Computed values

## GaO (space group Imm2)
vdW-DF3-opt1 results
mean atomic volume: 15 Å³ per atom

## trigonal CsPbGaCl₆ (space group P312)
HSE06+BSE results
electron–hole binding energy of the lowest direct excitonic state: 1.342 eV
energy of the first bright exciton: 3.388 eV
index of refraction at 589 nm (excitons included): 1.915

## monoclinic Be₂ZnSe₃ (space group Cc), +3.6% biaxial (001) strain at constant perpendicular cell length
r2SCAN results
energy difference ΔE with respect to the unstrained lattice: 26.49 meV atom⁻¹
mean in-plane normal stress in the tension-positive convention: 5.745 GPa

## rhombohedral Rb₄LiH₅ (space group R3̄m)
r2SCAN results
directionally averaged hole effective mass (harmonic mean): 1.433 m₀

## trigonal CaLa₃Al₈ (space group P3m1)
PET-MAD-S 1.6 (machine-learned potential) results
c44: 40.83 GPa
Poisson's ratio (Voigt–Reuss–Hill average): 0.239
vL (polycrystal): 4.933 km/s
speed of sound (shear waves, polycrystal): 2.888 km/s
θD from elastic constants: 338.3 K

## orthorhombic Al₄NP₂As (space group Pmm2), -1% axial strain in the [001] direction
HISS+SOC results
calculated bandgap: 1.9 eV

## gamma-gallium selenide, +1.6% axial strain in the [11̄00] direction
MACE-MPA-0+D3(BJ) (machine-learned potential) results
mean atomic volume: 25 Å³ per atom
measured: unstrained GaSe (P63/mmc): volume 24.13 Å³/atom (diffraction)

## triclinic LiFeCl₆ (space group P1̄), same cell size and shape as LiRuCl₆
PBEsol results
average nearest-neighbour interatomic distance: 2.262 Å
mean distance between the iron site and the 6 closest atoms: 2.219 Å